Simulation summary

Within r2SCAN, triclinic Sr₄Sn₁₁NbO₁₆ (P1, No. 1) is found to have a volume of 18.4 Å3/atom.
Within r2SCAN+rVV10, rhombohedral La₃YO₆ (R3̄, No. 148) is found to have a volume of 17.4 Å3/atom.
Zr54Cu (P-3m1) (no spin) was studied in r2SCAN, where its volume equals 23.4 Å3/atom.
Within PBEsol, Sc3Bi2S (Immm) is found to have a volume of 23.0 Å3/atom.
TaSe3 (P21/m) was studied in r2SCAN+rVV10, where its volume equals 21.9 Å3/atom.
Within PBEsol, hexagonal Hf₃SiN₂ (P6₃/mmc, No. 194) is found to have a volume of 13.4 Å3/atom.
Within r2SCAN, tetragonal Cu₃SbTe₄ (I4̄2m, No. 121) is found to have a volume of 27.9 Å3/atom.
Within r2SCAN, monoclinic Cd₂Ge₂AsP₃ (C2, No. 5) is found to have a volume of 23.1 Å3/atom.
Within r2SCAN+rVV10, M-fergusonite PrNbO₄ is found to have a volume of 13.5 Å3/atom.
tetragonal ZrNbTc (I4mm, No. 107) was studied in r2SCAN, where its volume equals 17.9 Å3/atom.
Within HSE06, orthorhombic HgS₂ (Pbca, No. 61) is found to have a volume of 25.8 Å3/atom.
Within r2SCAN, monoclinic Ti₅Se (C2/m, No. 12) is found to have a volume of 16.8 Å3/atom.
monoclinic (AsSF₃)(NSF₃)₁₅ (Cm, No. 8) was studied in HSE06+D3, where its volume equals 16.2 Å3/atom.
orthorhombic SrMg₂Rh (Cmcm, No. 63) was studied in r2SCAN, where its volume equals 24.5 Å3/atom.
As measured, VTeO4 (P21/c) has a volume of 13.41 Å³/atom (diffraction). Within r2SCANh, beta-VTeO4 (P21/c) is found to have a volume of 13.5 Å3/atom.
tetragonal Sr₈Pd₂₃MoO₃₂ (I4̄m2, No. 119) was studied in r2SCAN, where its volume equals 12.6 Å3/atom.
Within r2SCAN+rVV10, hexagonal Co₂SbSe (P6̄m2, No. 187) is found to have a volume of 16.6 Å3/atom.
In the lab, K2Te (Fm-3m) shows a volume of 46.50 Å³/atom (diffraction). cubic K₂Te (Fm3̄m, No. 225) was studied in r2SCAN, where its volume equals 45.6 Å3/atom.
Experimentally, Tl2Cu2SnS4 (Ibam) has a volume of 22.58 Å³/atom (175 K, diffraction). Within r2SCAN, orthorhombic Tl₂Cu₂SnS₄ (Ibam, No. 72) is found to have a volume of 22.9 Å3/atom.
Within r2SCAN, tetragonal NaBiTe₂ (I4₁/amd, No. 141) is found to have a volume of 32.5 Å3/atom.
Within r2SCAN, triclinic Bi₃Nb₁₂ReO₃₆ (P1, No. 1) is found to have a volume of 12.9 Å3/atom.
Within LDA, Sc4HfN5 (Immm) is found to have a volume of 10.9 Å3/atom.
monoclinic Mg(ClO₃)₂·2H₂O (P2₁/c, No. 14) was studied in r2SCAN+rVV10, where its volume equals 10.7 Å3/atom.
Within r2SCAN+rVV10, monoclinic HfTe₄ (P2₁/m, No. 11) is found to have a volume of 33.2 Å3/atom.
Within r2SCAN, orthorhombic LuPt₂Ge (Cmcm, No. 63) is found to have a volume of 17.4 Å3/atom.
Within r2SCAN, tetragonal ThAu₂Si₂ (I4/mmm, No. 139) is found to have a volume of 19.1 Å3/atom.
Within HSE06, defect chalcopyrite ZnGa₂Te₄ is found to have a volume of 31.0 Å3/atom.
In experiments on Sn4As3 (R-3m), the volume is 24.76 Å³/atom (diffraction). Within r2SCAN, rhombohedral Sn₄As₃ (R3̄m, No. 166) is found to have a volume of 25.4 Å3/atom.
Within r2SCAN, Ta24W7Ge (Fm-3m) is found to have a volume of 17.3 Å3/atom.
quaternary Heusler VFeCoSi was studied in r2SCAN, where its volume equals 11.1 Å3/atom.
Within r2SCAN+U, tetragonal LiNiVO₄ (P4₁22, No. 91) is found to have a volume of 9.8 Å3/atom.
Within r2SCAN, monoclinic Sn₇W₈TcO₃₂ (C2, No. 5) is found to have a volume of 13.7 Å3/atom.